Simulation summary

[r²SCAN] wurtzite Si0.5Ge0.5 (11-20) surface in P6_3mc, H-terminated 11.9 Å slab (remark: doubtful: it includes the strain energy of another functional's geometry): surface energy relative to the bulk and H2 molecules = 0.243 J/m²
[r²SCAN] Mo2CoS4 (1 0 0) surface in C2/m, slab thickness = 11.3 Å: density of states within about 0.2 eV of the Fermi level = 0.538 states/eV per atom
[SevenNet-l3i5+D3(BJ) (machine-learned potential)] YAlO3 in Imma: shear modulus (Hill average) = 89.76 GPa, Young's modulus (Hill average) = 233.4 GPa, Poisson's ratio (Hill average) = 0.300, longitudinal speed of sound in a polycrystal = 7.684 km/s, transverse speed of sound in a polycrystal = 4.108 km/s, elastic Debye temperature = 629.2 K [experiment: YAlO3 (Pnma): longitudinal speed of sound = 8.13 km/s (at room temperature, from the elastic moduli and density); YAlO3 (perovskite structure, Pnma): transverse speed of sound = 4.57 km/s (polycrystal)]
[PBEsol] ZnSiN2 in R-3m, (11-20) surface, 5.6 Å film: ionization potential = 5.36 eV
[PET-MAD-S 1.6 (machine-learned potential)] ε-Ag3Sn in Pmmn: volume = 18.9 Å³ per atom [experiment: volume = 18.49 Å³/atom (diffraction)]
[SCAN] chalcopyrite LiInTe2 (remark: doubtful: it includes the strain energy of another functional's geometry): energy of formation = -0.72 eV per atom
[PBEsol] fluorite-type NiSi2 (1 1 0) surface, slab thickness = 5.7 Å: mean distance to the nearest neighbour = 2.316 Å, distance between the film's outermost nuclei = 3.928 Å, shortest distance between two atoms = 2.291 Å
[LDA] CaSi2 in P4_332, neutral Ca monovacancy (VCa), supercell of 24 atoms (remark: doubtful): net spin moment of the cell = 0.000 μB
[r²SCAN] KNO3 (11-20) surface in R3m, slab thickness = 5.5 Å: ionization potential = 6.42 eV
[LDA (VWN)] SnPtS4 in P2/m, 2D form, 2-layer: calculated smallest direct gap = 1.300 eV
[PBEsol] ordered In0.75Ga0.25P in Cm: calculated smallest direct gap = 0.594 eV [experiment: In0.75Ga0.25P (P63mc): band gap = 1.6 eV (nanostructure, 10 K, photoluminescence assigned to band-to-band emission)]
[PBEsol] TiAl3-type VPd3, W-on-vanadium substitution (W_{V}), dopant: W, 20%: density of states within about 0.4 eV of the Fermi level = 0.823 states/eV per atom, spin polarisation near the Fermi level = 22.36 %, net spin moment of the cell = 2.357 μB, largest spin moment on one atom = 0.589 μB
[WC] theta-TaN (11-20) surface in P-6m2, slab thickness = 4.4 Å: work function = 3.80 eV [experiment: TaN (phase not stated): work function = 4.3 eV (film, approximate, gate metal)]
[BLYP] geikielite (MgTiO3), (0001) surface, slab thickness = 4.6 Å: ionization potential = 4.83 eV
[PBE] Sr2FeH6 (1 1 1) surface in Fm-3m, slab thickness = 8.6 Å (remark: doubtful): electron affinity = 1.25 eV
[PBEsol] hcp Ag (0001) surface in P6_3/mmc, slab thickness = 7.1 Å: surface energy = 1.03 J/m² [experiment: Ag (Fm-3m): mean surface energy = 1.14 J/m² (crystal-vapor)]
[PBE] YGaAl2N4 in P-42m, neutral Ga on the Al site (GaAl), relative to the pure elements, supercell of 32 atoms: defect formation energy = 1.72 eV
[GFN1-xTB (tight binding)] NbWS3Se in P3m1, neutral W interstitial (W_{i}), supercell of 24 atoms: density of states within about 0.4 eV of the Fermi level = 0.466 states/eV per atom
[PBE] CoNiAl2 (1 1 0) surface in Pmm2, slab thickness = 8.7 Å: mean distance to the nearest neighbour = 2.420 Å, distance between the film's outermost nuclei = 6.829 Å, shortest distance between two atoms = 2.375 Å
[PBEsol] YPdAl in P31m, Li substituting for Pd (9-fold site), 1 in 9: lattice constant a = 7.028 Å, lattice constant c = 4.098 Å, mean distance from the doped site to its 9 nearest neighbours = 2.931 Å, change in volume per atom = 0.719 %
[PBEsol] zincblende GaBi (1 1 0) surface, slab thickness = 4.5 Å: ionization potential = 4.40 eV
[PBEsol] C14 HfAl2 in P6_3/mmc (remark: doubtful: it includes the strain energy of another functional's geometry): energy of formation = -0.45 eV per atom
[PET-OMat-S (machine-learned potential)] ordered Mg0.25Zn0.75S0.5Se0.5 in P3m1: energy of formation = -0.87 eV per atom
[PBE+D3(BJ)] ordered Sb2SeS0.5Te1.5 in P1: lattice constant a = 4.124 Å, lattice constant b = 7.124 Å, lattice constant c = 10.03 Å, density = 6.145 g/cm³, mean distance to the nearest neighbour = 2.845 Å, mean distance from S to its 3 nearest neighbours = 2.702 Å